formula & symmetry & case & method & remark & result & lab value \\
\hline
CaCo2O6 & P-31m & +0.75% uniaxial strain along [11-20] & PET-OMat-S (machine-learned potential) & without LO-TO splitting & highest phonon wavenumber at q = 0 (without LO–TO splitting) 624 cm-1 & - \\
monoclinic Na$_{2}$In$_{3}$Br$_{4}$Cl & #12 & - & BLYP & - & V/N 35 Å3/atom & - \\
D022 TaNi$_{3}$ & #139 & -2.4% biaxial strain in the (001) plane & r2SCAN meta-GGA & - & out-of-plane strain ε$_{⊥}$ for the (001) orientation 2.404 % & - \\
trigonal K$_{2}$SiH$_{6}$ & #164 & - & r2SCAN meta-GGA & - & formation enthalpy -0.2 eV atom⁻¹ & - \\
Rb2ZnCl4 & I4/mmm & - & BEEF-vdW & without LO-TO splitting & highest phonon wavenumber at q = 0 (without LO–TO splitting) 192 cm-1 & - \\
AlAu3 & Pm-3m & - & DFT (PBEsol) & - & V/N 16 Å3/atom & - \\
α-Sn & - & +2% biaxial strain in the (111) plane & r2SCAN meta-GGA & - & V/N 36 Å3/atom & unstrained Sn (Fd-3m): volume = 34.19 Å³/atom (diffraction) \\
hexagonal Lu$_{2}$In & #194 & on the lattice of Y2In & HSE06 hybrid DFT & - & theoretical electronic band gap 0.0 eV & - \\